Computed values

## ordered Ga0.5Al0.5N (space group Pm, #6)
LDA results
a: 5.059 Å
b-axis lattice constant: 3.124 Å
c: 10.82 Å
volumetric mass density: 4.844 g/cc
average nearest-neighbor distance: 1.893 Å
angle β between the conventional lattice vectors a and c: 90.00 °

## LaSc2S4Cl (space group P4/mmm, #123)
PBE results
formation energy per atom: -1.98 eV/atom

## bismuth telluride (Bi2Te3) (space group R-3m, #166), +1.5% biaxial strain in the (0001) plane
optB86b-vdW results
calculated bandgap energy: 0.15 eV
experiment: unstrained Bi2Te3 (R-3m): band gap = 0.13 eV (298 K)

## lanthanum lutetium oxide (LaLuO3) (space group P2_1/m, #11), +1.2% biaxial strain in the (100) plane
PBEsol results
a: 5.721 Å
b-axis lattice constant: 3.773 Å
c: 6.645 Å
volumetric mass density: 8.379 g/cc
average nearest-neighbor distance: 2.250 Å
min. O–1NN distance: 2.195 Å

## strontium titanium ruthenium oxide (Sr2TiRuO6) (space group I4/m, #87), -0.5% biaxial strain in the (001) plane
PBE results
density of states within about 0.2 eV of the Fermi energy: 0.246 states/eV per atom
spin polarization near EF: -81.48 %
largest local spin magnetic moment μ_spin: 1.370 Bohr magnetons
ΔE vs. the undeformed cell: 0.702 meV/atom
mean in-plane stress σ∥ (positive = tensile): -1.553 GPa

## GaAlNAs (space group Pmm2), -0.75% uniaxial strain along [100]
PBE results
density of states within about 0.2 eV of the Fermi energy: 0.169 states/eV per atom
average vF: 4.971 10⁵ m/s
ΔE vs. the undeformed cell: 0.365 meV/atom
σ (uniaxial, tension positive): -0.669 GPa

## rock-salt silver chloride (space group Fm-3m, #225), +0.8% uniaxial strain along [001]
GFN1-xTB (tight binding) results
calculated bandgap energy: 1.85 eV
experiment: unstrained AgCl (Fm-3m): band gap = 3.2 eV (indirect)

## ordered Ge2.5Si0.5N4 (space group R-3m, #166), -3.6% uniaxial strain along [1-100]
r2SCAN results
calculated bandgap energy: 2.32 eV

## GeSb2Te4 (space group R-3m)
HSE06 results
calculated bandgap energy: 0.00 eV

## lithium strontium tin sulfide (Li2SrSnS4) (space group I-42m, #121)
PBEsol results
calculated minimum vertical band gap: 2.395 eV
experiment: band gap = 3.1 eV (tetragonal)

## MgGeO3 (space group C2/m)
PBEsol results
conduction-band effective mass: 0.31 m_0

## ordered Cd0.25Hg0.75S0.25Te0.75 (space group Pmm2, #25)
PET-MAD-S 1.6 (machine-learned potential) results
frequency of the lowest Γ-point optical mode (negative values denote imaginary frequencies): 21.08 1/cm

## ordered Ga0.75Al0.25As (space group Pm, #6), -1% biaxial strain in the (001) plane
PBEsol results
longest Ga–X distance (X = first-shell neighbor): 2.471 Å
ε⊥ (normal to the (001) plane): 0.451 %

## PdAu (space group R-3m), +0.75% biaxial strain in the (10-10) plane
EAM (force field) results
ΔE vs. the undeformed cell: 0.948 meV/atom
mean in-plane stress σ∥ (positive = tensile): 1.264 GPa

## gallium aluminum nitride (GaAl2N3) (space group P3m1, #156), +2% biaxial strain in the (0001) plane
PBE0@PBE results
calculated minimum vertical band gap: 4.583 eV
experiment: GaAl2N3 (alloy, P63mc): band gap = 4.87 eV (film, optical transmittance and reflectance)

## zinc pyroarsenate (Zn2As2O7) (space group C2/m, #12)
r2SCAN results
conduction-band effective mass: 0.30 m_0

## B2PN, two-dimensional structure, -1.6% uniaxial strain along a shortest lattice vector
PBE results
hole effective mass (harmonic mean over directions): 0.300 m_0
ΔE vs. the undeformed cell: 5.074 meV/atom
σ2D (uniaxial, tensile positive): -2.749 N/m

## Tl5Te3 (space group I4/mcm), -2% biaxial strain in the (100) plane
rev-vdW-DF2 results
density of states within about 0.4 eV of the Fermi energy: 0.295 states/eV per atom

## TaWS3Se (space group P3m1, #156)
PET-OMat-S (machine-learned potential) results
remark: doubtful: it includes the strain energy of another functional's geometry
formation energy per atom: -0.85 eV/atom

## manganese zinc telluride (MnZnTe2) (space group P-3m1, #164)
PET-OMat-S (machine-learned potential) results
remark: not the ground state
frequency of the lowest Γ-point optical mode (negative values denote imaginary frequencies): 60.38 1/cm

## Co2NiPt intermetallic (space group I4/mmm, #139)
PBEsol results
magnetic moment: 1.13 μ_B/atom

## CaLaTi2O6 (space group Fm-3m)
PBE results
a: 7.850 Å
volumetric mass density: 5.090 g/cc
average nearest-neighbor distance: 2.125 Å
min. O–1NN distance: 1.963 Å
longest O–X distance (X = first-shell neighbor): 1.963 Å

## yttrium bismuth aluminum oxide (YBiAl2O6) (space group R32, #155)
PBE results
hole effective mass (harmonic mean over directions): 1.293 m_0

## Al2AsSb (space group R3m), +1% uniaxial strain along [11-20]
PBE0 results
calculated bandgap energy: 1.66 eV

## KTaO3 (space group Pm-3m), -4.5% uniaxial strain along [111]
r2SCAN results
remark: doubtful: the result may have an error that comes from the set-up or the analysis
conduction-band effective mass: 0.42 m_0
experiment: unstrained KTaO3 (perovskite, Pm-3m): electron mass = 0.8 m_e (density-of-states, Seebeck coefficient)

## manganese disulfide (MnS2) (space group Pa-3, #205)
PBEsol results
remark: doubtful: the average over energy may be far from the value at the Fermi level itself, and can even change the other way
density of states within about 0.4 eV of the Fermi energy: 0.636 states/eV per atom

## Cd2TiMnO6 (space group P4/mmm)
PBE+U results
magnetic moment: 0.32 μ_B/atom

## MgCd2SSe2 (space group Imm2, #44), -2.4% biaxial strain in the (001) plane
AM05 results
ΔE vs. the undeformed cell: 4.940 meV/atom
mean in-plane stress σ∥ (positive = tensile): -1.195 GPa

## purple gold (AuAl2), +1% uniaxial strain along [111], other dimensions held
LDA (VWN) results
calculated bandgap energy: 0.00 eV
experiment: unstrained AuAl2 (Fm-3m): band gap = 0 eV (a metal, no gap)

## ordered In0.5Ga0.5S (space group Pm, #6)
PET-MAD-S 1.6+D3(BJ) (machine-learned potential) results
bulk modulus B: 35 GPa

## FeO (space group Fm-3m)
MS2 results
calculated bandgap energy: 0.00 eV

## RuCu3 (space group P4/mmm)
PET-OMat-S (machine-learned potential) results
remark: without LO-TO splitting
highest optical phonon frequency at Γ: 241 1/cm